## Li$_2$NaTaS$_4$ (P-42m)
evGW@r²SCAN results
calculated bandgap: 6.54 eV

## germanium phosphide (P-3m1), fixed SiP cell
rev-vdW-DF2 results
calculated bandgap: 0.00 eV
measured: unstrained GeP (C2/m): band gap = 0.9 eV

## CdBiSbTe (R3m)
MN15-L results
calculated bandgap: 0.16 eV

## ordered GeS$_{1.5}$Se$_{0.5}$ (P-3m1)
LDA results
calculated bandgap: 0.23 eV

## As4Se4IBr3 (Cm)
HSE06+D3(BJ) results
calculated bandgap: 1.58 eV

## SrMg$_2$As$_2$ (P-3m1), +3% uniaxial strain parallel to [0001]
GW (G0W0@PBEsol) results
calculated bandgap: 1.98 eV

## Co$_2$LiSn (Fm-3m), fixed Co$_2$FeSn cell
HSE12s results
calculated bandgap: 0.00 eV

## CoNi5 (P4/mmm), +0.8% uniaxial strain along [110]
PBEsol results
calculated bandgap: 0.00 eV

## trigonal Se (P3121)
EV93 results
calculated bandgap: 1.11 eV
measured: band gap = 1.74 eV (hexagonal, 300 K, direct)

## ordered Sn$_{0.125}$Si$_{0.875}$ (P3m1), -2.4% uniaxial strain parallel to [1-100]
HSE06 results
calculated bandgap: 0.00 eV

## CsRbPbBrI$_3$ (Imm2)
optB88-vdW results
calculated bandgap: 2.01 eV

## KNaCa$_2$Cl$_2$Br$_4$ (Amm2)
HSE06 results
calculated bandgap: 5.61 eV

## SrCu$_2$SiSSe$_3$ (P1)
evGW@r²SCAN results
calculated bandgap: 2.36 eV

## Sn4SiS4Se6 (P3m1)
r²SCAN0 results
calculated bandgap: 1.86 eV

## Ru$_2$Ni (P-3m1), ε$_{biax}$ = +2.4% in the (0001) plane, all other strains zero
PBEsol results
calculated bandgap: 0.00 eV

## D022 MoNi$_3$
HSE06 results
calculated bandgap: 0.00 eV